Calculated properties

Compound; Space group; Case; Theory; Result; experimental value
rhombohedral Cu3 Te3 Y1; No. 148; -; r2SCAN+rVV10; average volume per atom 23.4 A^3/atom; -
cubic Ge53 Ru1; No. 216; -; r2SCANh; net magnetic moment μ 0.00 Bohr magnetons per atom; -
monoclinic Cs1 Ru1 S2; No. 15; -; r²SCAN; net magnetic moment μ 0.00 Bohr magnetons per atom; -
monoclinic O5 Pb1 Sn3; No. 4; -; HSE; calculated bandgap energy 0.24 eV; -
Al2SiTe; I-42d; interstitial Zn; the study of a defect (r2SCAN, against HSE06's band edges); "energy of formation of the defect with the Fermi energy at the gap centre, in the growth limit that favours it 2.04 eV; interstitial E_f at EF = Eg/2 (elemental chemical potential) 1.77 eV"; -
Ta3Se4; P63/m; (10-10) surface; the study of adsorption in HSE06 (starting from r2SCAN+rVV10's structures); "HSE06 adsorption energy of OH -2.50 eV; O adsorption energy (HSE06) -2.57 eV; difference in adsorption energy (O minus OH) at the HSE06 level -0.07 eV"; -
monoclinic B2 Ba1 Se6; No. 12; -; r²SCAN; average volume per atom 26.5 A^3/atom; B2 Ba1 Se6 (Cmce): volume 24.85 Å³/atom (diffraction)
CaZn2As2; P-3m1; -; HSE06+D3; net magnetic moment μ 0.00 Bohr magnetons per atom; -